Simulation summary

cubic Pb3Ca in #221; DFT (LDA); V/N 27.5 Å3/atom [measured: volume = 29.25 Å³/atom (diffraction)]
orthorhombic ordered Si0.5Ge0.5 in #51, at 2 GPa; Tersoff (force field); V/N 20.8 Å3/atom
rhombohedral PtFrF6 in #166; HSE03 (remark: doubtful: the cell isn't fully relaxed); V/N 20.5 Å3/atom
Sr6Te4SSe in C2/m; PET-OMAD-S (machine-learned potential); V/N 33.3 Å3/atom
cubic SnCa6S8 in #225; DFT-r2SCAN; V/N 24.3 Å3/atom
rhombohedral SnCdPb2Se4 in #166; DFT-r2SCAN; V/N 27.2 Å3/atom
rhombohedral ordered Ga0.75Al0.25P0.5As0.5 in #160, +3% biaxial strain in the (11-20) plane; GFN1-xTB (tight binding); V/N 23.7 Å3/atom
MgNiO2 in I41/amd; MACE-MPA-0 (machine-learned potential) (remark: not the ground state); V/N 9.6 Å3/atom
CrB-type NbB, +1.5% biaxial strain in the (010) plane; optB86b-vdW; V/N 11.7 Å3/atom [measured: unstrained NbB (Cmcm): volume = 11.39 Å³/atom (diffraction)]
trigonal In8N5P3 in #156; BEEF-vdW; V/N 19.8 Å3/atom
monoclinic Ca4SeSF4 in #12; DFT-PBEsol; V/N 17.5 Å3/atom
MgLaYAl in F-43m; DFT (LDA); V/N 25.2 Å3/atom
alpha-Sn in #227, at 1 GPa; DFT-r2SCAN; V/N 34.6 Å3/atom [measured: Sn (Fd-3m) at ambient pressure: volume = 34.19 Å³/atom (diffraction)]
orthorhombic SnCs2Br2Cl2I2 in #69; DFT-PBEsol; V/N 36.7 Å3/atom
tetragonal Si5C in #119; optB88-vdW; V/N 16.8 Å3/atom
monoclinic HgAg2GeSe3Te in #8, at 4 GPa; DFT-PBEsol; V/N 24.2 Å3/atom
trigonal Al2Ir3Mn in #164; DFT-PBEsol; V/N 13.4 Å3/atom
monoclinic ordered CuBS1.5Se0.5 in #5, -1% biaxial strain in the (001) plane; DFT-PBEsol; V/N 14.2 Å3/atom
trigonal AlPSiSe in #156; rev-vdW-DF2; V/N 22.8 Å3/atom
tetragonal AuFe in #129; DFT-HSE06; V/N 15.3 Å3/atom
trigonal BaGe2Te3 in #164; revTPSS; V/N 30.6 Å3/atom
trigonal In3Co2 in #164; DFT-r2SCAN; V/N 17.8 Å3/atom
B2 TiRu in Pm-3m; DFT-r2SCAN; V/N 14.5 Å3/atom [measured: volume = 14.47 Å³/atom (diffraction)]
hexagonal Au2Ba in #191; DFT-PBEsol; V/N 27.2 Å3/atom [measured: volume = 27.44 Å³/atom (diffraction)]
orthorhombic SnZrMg6 in #38; GAM; V/N 22.0 Å3/atom
trigonal SrGe2Se3 in #164; optB88-vdW; V/N 26.1 Å3/atom
tetragonal MgCaSe2 in #123; optB88-vdW; V/N 23.9 Å3/atom
trigonal Zn2YSrSi2 in #164; MACE-MPA-0 (machine-learned potential); V/N 21.7 Å3/atom
hexagonal Ru3Nb in #194; r²SCAN+rVV10; V/N 14.4 Å3/atom
trigonal CrTaSiC3 in #156; SCAN+rVV10; V/N 11.9 Å3/atom
monoclinic Sn2Cu2Sr in #12, +1% uniaxial strain along [001]; PET-MAD-S 1.6 (machine-learned potential); V/N 22.5 Å3/atom
trigonal Mg2CaSb2 in #164, +1.5% uniaxial strain along [11-20]; DFT-r2SCAN; V/N 28.7 Å3/atom [measured: unstrained Mg2CaSb2 (P-3m1): volume = 28.51 Å³/atom (diffraction)]